Compound; Symmetry; System; measured; Functional; Remark; Calculated smallest direct gap [eV]
PtTiS₄; C2/m, no. 12; lattice parameters set to ZrPtS₄ values; -; HSE; -; 1.451
TiAl₂CaO₆; R32, no. 155; -; -; GW (G0W0 from PBE); -; 3.761
Zn2SSe; P3m1; +1% biaxial strain in the (0001) plane; -; r²SCAN; -; 2.071
Cu₃LiO₂; R-3m, no. 166; -; -; HSE; -; 2.689
K₃SI; R3, no. 146; -; -; PBE+D3(BJ); -; 1.859
SiGe3; P-4m2; -2% biaxial strain in the (001) plane; -; revPBE; -; 0.773
Sn2GeSiO8; P2/m; -3% biaxial strain in the (001) plane, other dimensions held; -; GGA-PBEsol; -; 2.324
SiC; R-3m; -0.8% uniaxial strain along [11-20]; unstrained SiC (3C, F-43m): smallest direct gap 6.0 eV (298 K); AM05; -; 1.685
HgCdS₂; P3m1, no. 156; +2% uniaxial deformation along [11-20]; -; HSE03; -; 0.874
CuSbS₂; Pnma, no. 62; [100]–[001] shear strain: +1.8%; unstrained CuSbS2 (Pnma): smallest direct gap 1.6 eV (300 K, optical absorption); DFT-LDA; -; 0.870
ZrTiBa₂O₆; P4/mmm, no. 123; -; -; HSE03; -; 3.116
ZnBe₅Hg₃Cd₃S₁₂; P31m, no. 157; (0001) plane strained biaxially by -1.5%; -; DFT-LDA; -; 0.578
SnSiO4; P63; -3% biaxial strain in the (0001) plane; -; HSE; -; 4.877
zinc-blende GaN; -; +0.75% uniaxial deformation along [111]; unstrained GaN (zincblende, F-43m): band gap 3.3 eV (0 K); HSE06@PBE; -; 2.685
InGaN2; P3m1; +0.5% biaxial strain in the (10-10) plane; In0.5Ga0.5N (alloy, wurtzite, P63mc): band gap 1.75 eV (film, 295 K, optical absorption); GW (G0W0 from PBE); -; 0.459
Ta₂O₅; Pmm2, no. 25; +1.6% uniaxial deformation along [010]; unstrained Ta2O5 (Amm2): band gap 4.0 eV (powder, diffuse reflectance); GGA-PBEsol; -; 2.605
SnMgO₂; P4mm, no. 99; -; -; HSE06@PBE; -; 2.786
AlGaN₂; P3m1, no. 156; -; -; HSE06@PBE; -; 4.218
cubic CaF₂; -; (001) plane strained biaxially by +2.4%; unstrained CaF2 (Fm-3m): smallest direct gap 12.1 eV (far-UV reflectance); GW (G0W0 from PBE); -; 10.51
2H-CuInO2; P63/mmc; -; -; HSE; -; 2.445
In3GaP4; Amm2; +1.5% biaxial strain in the (001) plane, other dimensions held; In0.75Ga0.25P (P63mc): band gap 1.6 eV (nanostructure, 10 K, photoluminescence assigned to band-to-band emission); DFT-LDA; -; 0.365
CdTe; P6₄22, no. 181; +1% uniaxial deformation along [0001]; unstrained CdTe (zincblende, F-43m): band gap 1.43 eV (298 K); HSE06@PBE; doubtful: the step to a band edge, which was taken from another method's bands, may not hold here; 0.998
SnSi₂O₆; C222, no. 21; -; -; PBE0; -; 5.891
TiSi₂O₆; C2, no. 5; -; -; GGA-PBE; -; 4.195